Calculated properties

the Ti2Mn4Al3 (10-13) surface [P-3m1] was studied in r²SCAN, where its work function equals 4.3 eV.
perovskite GdGaO3 was studied in r²SCAN, quasi-harmonic to first order, where its mean linear thermal expansion at 300 K by r2SCAN equals 8.1 10⁻⁶/K, its mean linear thermal expansion from 300 to 1000 K by r2SCAN equals 9.5 10⁻⁶/K, its mean Grüneisen parameter at 300 K by r2SCAN equals 1.59 and its thermal pressure coefficient at 300 K by r2SCAN equals 4.64 MPa/K.
Within r²SCAN, orthorhombic FeGaO3 is found to have a magnetic moment of 0.0 μB/atom. Measurements on it find a saturation moment per atom of 0.09 μB (orthorhombic Pc2_1n, ceramic, 5 K, vibrating sample magnetometry).
tetragonal CrB was studied in r²SCAN, where its volume equals 8 Å³/atom. When CrB (Cmcm) is measured, the volume is 8.50 Å³/atom (diffraction).
CdAl4As4Se [R3m] was studied in r²SCAN+rVV10, where its magnetic moment equals 0.0 μB/atom.
Within r²SCAN, FeNi8 [P-31m] is found to have a largest atomic moment of 3.10 μB, a magnetisation of 1.04 T, a size of the spin polarisation at Fermi level of 69 % and a lead of parallel spins over the best other order of 38 meV per magnetic atom.
Within HSE06, double perovskite La2MgTiO6 is found to have a calculated band gap of 4.9 eV.
ScNi3 [Pm-3m] was studied in r²SCAN, where its largest atomic moment equals 0.30 μB, its magnetisation equals 0.15 T, its size of the spin polarisation at Fermi level equals 78 % and its lead of parallel spins over the best other order equals 19 meV per magnetic atom.